{"compound": "GaIn₂P₃", "space_group": "P3m1", "system": "[0001] axis strained uniaxially by -0.75%", "method": "DFT-PBEsol", "mean atomic volume [Å³/atom]": 23.5}
{"compound": "copper", "space_group": "Fm3̄m", "system": "under biaxial strain of -1.5% in the (110) plane", "method": "DFT-PBE", "N(E) within ~0.2 eV of EF [states/eV per atom]": 0.301, "mean Fermi speed [10⁵ m/s]": 10.95, "mean in-plane stress σ∥ (positive = tensile) [GPa]": -3.148}
{"compound": "BiLiCs₂I₆", "space_group": "P4/mmm", "method": "PET-OMat-S (machine-learned potential)", "remark": "without LO-TO splitting", "highest Γ-point phonon frequency [cm-1]": 142}
{"compound": "Sn₂Au₃Pd", "space_group": "C2/m", "system": "under biaxial strain of +0.75% in the (001) plane", "method": "DFT-PBE", "maximum first-shell Pd–neighbour separation r_max [Å]": 3.495, "strain perpendicular to the (001) plane [%]": -0.956}
{"compound": "dimagnesium titanate", "space_group": "P4₁22", "method": "AM05", "calculated minimum vertical band gap [eV]": 3.498}
{"compound": "Mg2TiSiO6", "space_group": "R3", "method": "SevenNet-0+D3(BJ) (machine-learned potential)", "bulk modulus K [GPa]": 176}
{"compound": "NiRuCo", "space_group": "P3m1", "method": "revPBE", "remark": "doubtful", "N(E) within ~0.4 eV of EF [states/eV per atom]": 1.344, "largest atomic spin magnetic moment [Bohr magnetons]": 1.551}
{"compound": "Ni₃PtCo₂Fe₂", "space_group": "Pmm2", "system": "[100] axis strained uniaxially by -0.8%", "method": "DFT-PBE", "N(E) within ~0.2 eV of EF [states/eV per atom]": 0.745, "degree of spin polarisation around EF [%]": -58.19, "largest atomic spin magnetic moment [Bohr magnetons]": 2.976, "E(ε) − E(0) [meV per atom]": 0.401, "stress along the uniaxial loading direction (positive for tension) [GPa]": -1.217}
{"compound": "Sn₂Ni₃Sb₂", "space_group": "C2/m", "method": "DFT-PBEsol", "N(E) within ~0.2 eV of EF [states/eV per atom]": 0.423}
{"compound": "Al₂LuYO₆", "space_group": "P3̄m1", "method": "revPBE", "electron effective mass m* [m0]": 0.40}
{"compound": "Mo₃WS₄Se₄", "space_group": "Cm", "system": "+4.5% axial strain along [001] at fixed cross-section", "method": "PBE+D3(BJ)", "harmonic average of the effective mass of holes over crystal directions [m0]": 0.734, "E(ε) − E(0) [meV per atom]": 22.00, "stress along the uniaxial loading direction (positive for tension) [GPa]": 8.019}
{"compound": "CoTa₂", "space_group": "I4/mcm", "system": "under biaxial strain of -2% in the (001) plane", "observed": "unstrained CoTa2 (I4/mcm): volume 15.49 Å³/atom (diffraction)", "method": "DFT-PBE", "mean atomic volume [Å³/atom]": 15.2}